Calculated properties

Task: estimate the LDA result for Al2STe2 (Imm2, No. 44).
Answer: calculated minimum direct band gap 2.080 eV

Measurements on unstrained TiO2 (brookite, Pbca) find a band gap of 3.0 eV.
Q: What does B3LYP give for brookite TiO2 (Pbca) (+4.5% shear strain between [010] and [001])?
A: The calculated minimum direct band gap is 4.223 eV.

Task: estimate the r2SCAN result for Y2OS2 (P21/c, No. 14).
Answer: calculated minimum direct band gap 3.058 eV

Q: What does r2SCAN give for ZnGaAlS4 (I-4, No. 82)?
A: The calculated minimum direct band gap is 3.521 eV.

Task: estimate the LDA result for CS14 (R-3m).
Answer: calculated minimum direct band gap 2.217 eV

Q: What does M05-2X give for Mo3S4Se2 (Cm, No. 8)?
A: The calculated minimum direct band gap is 4.123 eV.

Task: estimate the GW (G0W0 from PBE) result for CsKTi2O12I2 (C2) (+1.6% biaxial strain in the (001) plane).
Answer: calculated minimum direct band gap 4.326 eV

Q: What does rev-vdW-DF2 give for GaB3N4 (Imm2, No. 44)?
A: The calculated minimum direct band gap is 2.152 eV.

Task: estimate the DD-PBE0 result for Ba2BiAsO6 (Fm-3m, No. 225).
Answer: calculated minimum direct band gap 4.110 eV

Q: What does HSE06+D3(BJ) give for Tl3Ga3Se4Te2 (Cm, No. 8)?
A: The calculated minimum direct band gap is 0.256 eV.

Task: estimate the HSE06 result for CdZn5O6 (P3m1, No. 156).
Answer: calculated minimum direct band gap 1.669 eV

Task: estimate the mBJ result for LuWN3 (C2/m, No. 12).
Answer: calculated minimum direct band gap 1.556 eV

Q: What does B3LYP give for Ag3AuO6 (P1, No. 1)?
A: The calculated minimum direct band gap is 2.212 eV.

When YNbO4 (C2/c) is measured, the band gap is 4.1 eV (powder, absorption edge and luminescence excitation).
Q: What does DD-r²SCANH give for YNbO4 (I41/amd, No. 141)?
A: The calculated minimum direct band gap is 6.739 eV.

Q: What does PBEsol+D3(BJ) give for C4H8N3O4As (P1, No. 1)?
A: The calculated minimum direct band gap is 3.609 eV.

Task: estimate the SCAN0 result for RaSb2O6 (P-31m, No. 162) (under biaxial strain of +1.5% in the (0001) plane).
Answer: calculated minimum direct band gap 5.367 eV